Q: What does DFT (PBE) give for GeSiO4 (F-43m) (remark: doubtful)?
A: The hole mass (harmonic mean over directions) is 1.607 m_e.

Task: estimate the DFT (PBEsol) result for C2SiTi (P6_3mc).
Answer: lowest optical phonon at the zone centre (negative if imaginary) 75.46 cm⁻¹

Q: What does DFT (PBE) give for the hafnium niobium nitride Hf3NbN4 (Pm-3m) (on the lattice of Ti3NbN4)?
A: The mean distance to the nearest neighbour is 2.150 Å and the mean distance from the Hf site to its 6 nearest neighbours is 2.150 Å.

Q: What does DFT (PBEsol) give for AsIn3P2 (Cm) (Cm order with 44% unlike pairs)?
A: The volume is 26 Å³/atom.

Task: estimate the DFT (PBEsol) result for the tungsten molybdenum nitride WMo2N3 (P-6m2).
Answer: density of states within about 0.4 eV of the Fermi level 0.453 states/eV per atom and energy relative to the P-3m1 order 1.931 meV/atom

Q: What does DFT (PBEsol) give for Al4GeO8 (C2/m)?
A: The volume is 10 Å³/atom.

Q: What does PBE+U give for AsF2MnO2 (C2/c)?
A: The volume is 13 Å³/atom.

Task: estimate the DFT (PBE) result for the titanium silicide TiSi2 (Fm-3m) (remark: doubtful: the cell is unstable against strain in DFT).
Answer: elastic constant C11 -0.08 GPa, elastic constant C12 129.5 GPa and elastic constant C44 -34.96 GPa

Q: What does GFN1-xTB (tight binding) give for SSeW (P-6m2)?
A: The volume is 18 Å³/atom.

Q: What does DFT (PBE) give for the platinum iridium nickel silicide PtIr2NiSi4 (Pm)?
A: The formation energy is -0.7 eV/atom.

Task: estimate the DFT (PBEsol) result for the sodium tantalum niobium oxide Na2TaNbO6 (P4/mmm) (remark: doubtful).
Answer: mean electron effective mass 0.40 m_e

Q: What does PBE+D4 give for the zinc oxide ZnO (P6_3/mmc)?
A: The formation energy is -1.2 eV/atom.
In experiments on ZnO (P63mc), the formation enthalpy is -350.46 kJ/mol (single crystal, 298.15 K, calorimetry).

Task: estimate the DFT (PBE) result for the indium gallium aluminum phosphide In4GaAl2P7 (R3m) (+3% uniaxial strain along [11-20]).
Answer: lattice constant c 69.68 Å, density 3.902 g/cm³, mean distance to the nearest neighbour 2.458 Å, shortest distance from P to its first shell of neighbours 2.370 Å, longest distance from P to its first shell of neighbours 2.586 Å and mean transverse strain -0.765 %

Q: What does DFT (PBEsol) give for the yttrium scandium gallium nitride Y2ScGaN4 (Cm)?
A: The hole mass (harmonic mean over directions) is 0.588 m_e.

Q: What does MACE-MPA-0 (machine-learned potential) give for intermetallic Sc2Pd3Al3 (P-4m2) (+2.25% biaxial strain in the (001) plane)?
A: The volume is 17 Å³/atom.

Task: estimate the MACE-MPA-0+D3(BJ) (machine-learned potential) result for Sn4S7Se (R3m) (+1.2% biaxial strain in the (0001) plane).
Answer: energy relative to the unstrained cell 2.139 meV/atom and mean in-plane stress, positive in tension 1.192 GPa

Task: estimate the CHGNet 0.3.0 (machine-learned potential) result for intermetallic MgAg2In (Fm-3m) (remark: without LO-TO splitting).
Answer: highest zone-center phonon frequency 136 cm-1

Task: estimate the DFT (PBE) result for Al5GaWO12 (P1) (on the lattice of Al5InWO12).
Answer: mean distance to the nearest neighbour 1.898 Å and mean distance from the Ga site to its 6 nearest neighbours 2.079 Å

Q: What does r2SCAN meta-GGA give for the vanadium hafnium tantalum carbide V2HfTa2C5 (Immm) (+1.6% biaxial strain in the (010) plane)?
A: The energy relative to the unstrained cell is 11.23 meV/atom and the mean in-plane stress, positive in tension is 10.26 GPa.

Task: estimate the r2SCAN meta-GGA result for the lanthanum nickel germanide LaNi2Ge2 (I4/mmm).
Answer: lattice constant a 4.186 Å, lattice constant c 9.874 Å, density 7.707 g/cm³ and mean distance to the nearest neighbour 2.547 Å
As measured, it has a = 4.186, c = 9.904 Å (ThCr2Si2-type body-centred tetragonal, 300 K, powder XRD).

Q: What does DFT (PBEsol) give for 3C-BaCrO3 (remark: not the ground state)?
A: The elastic constant C44 is 133.8 GPa, the largest spin moment on one atom is 1.854 μB, the Poisson's ratio (Hill average) is 0.292, the longitudinal speed of sound in a polycrystal is 6.672 km/s, the transverse speed of sound in a polycrystal is 3.614 km/s and the elastic Debye temperature is 528.5 K.

Task: estimate the PET-MAD-S 1.6 (machine-learned potential) result for the lead zinc sulfide PbZnS2 (P3m1).
Answer: formation energy -0.7 eV/atom

Q: What does DFT (PBE) give for the zinc indium aluminum oxide Zn3InAlO6 (R3m) (-0.75% uniaxial strain along [11-20])?
A: The hole mass (harmonic mean over directions) is 1.067 m_e, the energy relative to the unstrained cell is 0.333 meV/atom and the uniaxial stress, positive in tension is -1.079 GPa.

Q: What does r2SCAN meta-GGA give for the lead manganese sulfide PbMnS3 (P6_3mc) (remark: doubtful: it includes the strain energy of another functional's geometry)?
A: The formation energy is -0.6 eV/atom.

Task: estimate the r2SCAN meta-GGA result for the potassium silver fluoride K2AgF4 (I4/mmm) (+1.5% biaxial strain in the (110) plane).
Answer: lattice constant a 4.248 Å, lattice constant c 13.65 Å, density 3.534 g/cm³, mean distance to the nearest neighbour 2.292 Å, shortest distance from F to its first shell of neighbours 2.124 Å and longest distance from F to its first shell of neighbours 2.261 Å

Task: estimate the SevenNet-l3i5 (machine-learned potential) result for the indium gallium selenide InGaSe3 (R-3c).
Answer: formation energy -0.3 eV/atom

Task: estimate the WC result for the aluminum tantalum niobium oxide Al2TaNbO8 (Cm) (+0.75% biaxial strain in the (001) plane) (remark: doubtful).
Answer: hole mass (harmonic mean over directions) 2.857 m_e

Q: What does DFT (PBEsol) give for ZnSiN2 (P3m1) (+2.4% biaxial strain in the (0001) plane)?
A: The calculated band gap is 0.4 eV.

Q: What does DFT (PBEsol) give for the indium silver bromide InAgBr2 (R3m) (at 2 GPa)?
A: The volume is 30 Å³/atom.

Task: estimate the DFT (PBEsol) result for NaCl-type BrRb.
Answer: volume 40 Å³/atom
In the lab, it shows a volume of 40.65 Å³/atom (diffraction).

Task: estimate the r2SCAN meta-GGA result for the strontium aluminum tin oxide SrAl2SnO6 (P4/mmm) (remark: doubtful).
Answer: density of states within about 0.2 eV of the Fermi level 0.121 states/eV per atom

Q: What does DFT (PBE) give for AsIn3NP (Pm)?
A: The formation energy is 0.0 eV/atom.